Calculated properties

PET-OMat-S (machine-learned potential) run on Al4N2PAs [R3m, #160] finished: cell volume per atom = 15.7 Å³ per atom
HSE run on K2AcBiS4 [P2/m], on the lattice of K2AcBiSe4 finished: mean NN distance = 3.069 Å, ⟨d⟩ from the S site to its 6 NNs = 3.215 Å
PBEsol+U run on zinc pyrophosphate [P2_1/c, #14] finished: hole effective mass (harmonic mean over directions) = 1.549 m0
GGA-PBEsol run on CoAg2Cu [P4/mmm] finished: c33 = 173.4 GPa, c44 = 74.45 GPa, maximum spin magnetic moment on a single atom = 1.742 μ_B, ν_VRH = 0.349, longitudinal sound velocity vl (polycrystalline) = 4.584 km s⁻¹, polycrystalline transverse sound velocity = 2.207 km s⁻¹
PET-OMat-S (machine-learned potential) run on Cu2HgSnS2Se2 [Ama2, #40] finished: cell volume per atom = 23.6 Å³ per atom
GGA-PBEsol run on RbNbP2O8 [C2/m, #12] (remark: without LO-TO splitting) finished: highest-frequency Γ mode without LO–TO splitting = 1239 1/cm
PET-OMat-S (machine-learned potential) run on B2 iron rhodium finished: cell volume per atom = 13.5 Å³ per atom; vs experiment: volume 13.41 Å³/atom (diffraction)
PET-OMAD-S (machine-learned potential) run on In5AlN3P3 [P3m1] finished: E_form = -0.09 eV per atom
GGA-PBEsol run on ordered Si1.5Ge0.5C3 [Cm, #8], +1.2% [100] uniaxial strain finished: cell volume per atom = 9.9 Å³ per atom
vdW-DF-C09 run on CoIr3 [Pm-3m, #221], -1.2% (001) biaxial strain finished: DOS within ~0.2 eV of EF = 1.366 states/eV per atom, mean carrier speed at the Fermi energy = 4.166 10⁵ m/s, total energy per atom referenced to zero strain = 6.109 meV atom⁻¹, average in-plane normal stress (+ tensile, − compressive) = -6.603 GPa
PET-OMAD-S+D3(BJ) (machine-learned potential) run on CaP4 [P2_1/c, #14] (remark: without LO-TO splitting) finished: highest-frequency Γ mode without LO–TO splitting = 476 1/cm
HSE run on Zr4PtIn3 [P4/mmm, #123] finished: DOS within ~0.2 eV of EF = 0.580 states/eV per atom, G_VRH = 49.75 GPa, VRH Young's modulus = 129.9 GPa, c11 = 159.6 GPa, c12 = 87.96 GPa, c13 = 86.26 GPa
r2SCAN+SOC run on CuNiO2 [R-3m, #166] finished: DOS within ~0.2 eV of EF = 0.453 states/eV per atom, maximum spin magnetic moment on a single atom = 1.076 μ_B, magnitude of the largest atomic orbital magnetic moment = 0.047 μ_B
PET-OMat-S (machine-learned potential) run on Zn2GeSiAs4 [P1, #1] finished: frequency of the lowest Γ-point optical mode (negative values denote imaginary frequencies) = 45.87 1/cm
GGA-PBEsol run on Sr2UZnO6 [Fm-3m, #225] (remark: doubtful) finished: hole effective mass (harmonic mean over directions) = 1.265 m0
GW (G₀W₀@r2SCAN) run on Sr2HgAsSb [Cmc2_1, #36], (001)-plane biaxial strain: +1%, cell clamped out of plane finished: calculated energy gap = 0.38 eV
SOGGA11 run on CoWP2 [P63/mmc] finished: E_form = -0.62 eV per atom
HSE run on Na2Zn2BiAs [P-4m2] finished: calculated energy gap = 0.00 eV
GGA-PBEsol run on Er2SbSe [R-3m] finished: cell volume per atom = 26.6 Å³ per atom
GGA-PBEsol run on YAgSe2 [C2/m, #12] finished: cell volume per atom = 24.7 Å³ per atom
optB86b-vdW run on xenon [P6_3/mmc, #194] finished: CBM effective mass = 0.45 m0
GGA-PBEsol run on K5PtAgO2 [P4/mmm, #123] finished: cell volume per atom = 28.6 Å³ per atom
rev-vdW-DF2 run on W3S2Se2Te2 [P3m1, #156] finished: CBM effective mass = 0.60 m0
PET-OMat-S (machine-learned potential) run on Mo5Al2C3 [R-3m, #166] (remark: without LO-TO splitting) finished: highest-frequency Γ mode without LO–TO splitting = 613 1/cm
r2SCAN+SOC run on RbVS2 [R-3m] finished: maximum spin magnetic moment on a single atom = 1.882 μ_B, magnitude of the largest atomic orbital magnetic moment = 0.030 μ_B
r²SCAN run on Ir2Ag3Cu2 [C2/m, #12], at the lattice parameters of Co2Ag3Cu2 finished: DOS within ~0.2 eV of EF = 0.810 states/eV per atom
HSE run on La2Pd2Tl [P4/mbm], at 4.5 GPa finished: calculated energy gap = 0.00 eV
SOGGA run on MoRh [Pmma, #51] finished: DOS within ~0.4 eV of EF = 0.672 states/eV per atom
DFT-LDA run on NpCo2 [Fd-3m] finished: cell volume per atom = 12.4 Å³ per atom; vs experiment: volume 14.56 Å³/atom (diffraction)
HISS run on carbon disulfide [P4_2/mnm, #136], at 0.5 gigapascals finished: calculated lowest direct bandgap = 3.991 eV
GLLB-SC run on Pb2ZnS2Se [Cmc2_1, #36], -1.5% (001) biaxial strain finished: calculated lowest direct bandgap = 2.543 eV
PET-OMat-S (machine-learned potential) run on TaMn2Ga [P4/mmm, #123], +1.2% (001) biaxial strain finished: cell volume per atom = 13.7 Å³ per atom